At the SevenNet-0 (machine-learned potential) level, Ag5W in R32 shows a wavenumber of the lowest-lying optical phonon at the Brillouin zone centre (negative if imaginary) of 67.33 1/cm.
According to TASK, SrZnO2 (strontium zincate) in R-3m (-1% (10-10) biaxial strain) has a theoretical band gap of 3.81 eV. Experiment gives SrZnO2 (Pnma) a band gap of 3.95 eV (nanostructure, optical absorption edge).
At the DFT-PBEsol level, KCP in Cc shows a highest zone-center phonon frequency of the computed cell of 1218 1/cm.
At the DFT (r2SCAN) level, CuNiTe in F-43m (P = 20 GPa) shows a lattice constant a of 5.583 angstrom, a density ρ of 9.538 g/cc, an avg. NN distance rNN of 2.417 angstrom, a shortest Te–neighbor distance in the first coordination shell of 2.417 angstrom, a largest Te–ligand distance in the first coordination shell of 2.417 angstrom and a relative volume change of -11.99 %.